[r2SCAN] HfZr3N2 [#38], (010)-oriented surface, film thickness 3.8 Å: specific surface energy = 2.18 J/m^2
[PBEsol] Mg2Hg4MnZnTe8 [I-42m]: magnetic moment = 0.31 μ_B/atom
[HISS] YSeO3F [#11], (010)-oriented surface, film thickness 7.0 Å: EA = 1.54 eV
[HSE06] CsGeBrI2 [#1], neutral Ge vacancy, 30-atom simulation cell: calculated maximum gap around the Fermi energy = 1.245 eV, calculated HOMO-LUMO energy gap ΔE_HL = 0.000 eV
[r2SCAN] Zr3Ni4Si2 [#189]: formation energy = -0.71 eV atom⁻¹
[r2SCAN] CsCuC2 [#131]: lattice parameter a = 4.906 Å, length of lattice vector c = 9.302 Å; vs experimental value: a = 4.941 Å (X-ray powder diffraction)
[vdW-DF3-opt2] BaPtZnIn [#160], (11-20)-oriented surface, film thickness 4.5 Å (remark: doubtful: it includes the strain energy of another functional's geometry): specific surface energy = 0.74 J/m^2
[PBEsol] Mg4RhNi [I422], neutral Mg vacancy, 24-atom cell, from the pure elements: ΔE_f = 2.08 eV
[r2SCAN] CaPd2Au4 [#139], (101)-oriented surface, film thickness 4.2 Å: mean nearest-neighbor separation = 2.784 Å, film thickness (nucleus to nucleus) = 2.523 Å, minimum interatomic distance = 2.721 Å
[SevenNet-0 (machine-learned potential)] Hf3Ti2Se8Te2, Cl substituting for Se (site 1 of 8) in a sheet, 1 in 16: substitutional energy = -0.74 eV
[PBEsol+SOC] BaSrPtGe [#160], Al atom occupying a Ge lattice site, on 1 of 7 sublattice sites: density of electronic states g(E) within roughly 0.4 eV on either side of the Fermi level = 0.784 states/eV per atom
[HSEsol] GaSiO3 [#162], (11-20)-oriented surface, film thickness 9.4 Å: EA = 3.53 eV